{"compound": "NiCo₂Ga₃", "space_group": "P4/mmm", "method": "DFT (PBEsol)", "cell volume per atom [Å³ per atom]": 12}
{"compound": "MgTiO₃ (magnesium metatitanate)", "space_group": "R32", "system": "fixed MgHfO₃ cell", "method": "DSH", "computed energy gap [eV]": 3.8, "experiment": "unstrained MgTiO3 (geikielite, R-3): band gap 3.7 eV"}
{"compound": "Ga₂PAs", "space_group": "Cm", "method": "DFT (PBEsol)", "computed energy gap [eV]": 0.9, "experiment": "Ga2PAs (alloy, F-43m): band gap 2.0 eV (300 K)"}
{"compound": "MgZrGa₆", "space_group": "P4/mmm", "method": "DFT (r2SCAN)", "computed energy gap [eV]": 0.0}
{"compound": "Na₂AgTlBr₂Cl₄", "space_group": "P1", "method": "DFT (LDA)", "cell volume per atom [Å³ per atom]": 25}
{"compound": "Y3Pt2Zn", "space_group": "P4/mmm", "system": "on the lattice of Y3Co2Zn", "method": "DFT (PBEsol)", "wavenumber of the lowest-lying optical phonon at the Brillouin zone centre (negative if imaginary) [cm-1]": 68.11}
{"compound": "BaYZn", "space_group": "P4/mmm", "method": "DFT (LDA)", "average DOS within approximately ±0.2 eV of the Fermi level [states/eV per atom]": 1.142}
{"compound": "BaScGaTe₄", "space_group": "P-42m", "method": "DFT (r2SCAN)", "electron effective mass m* [m0]": 0.79}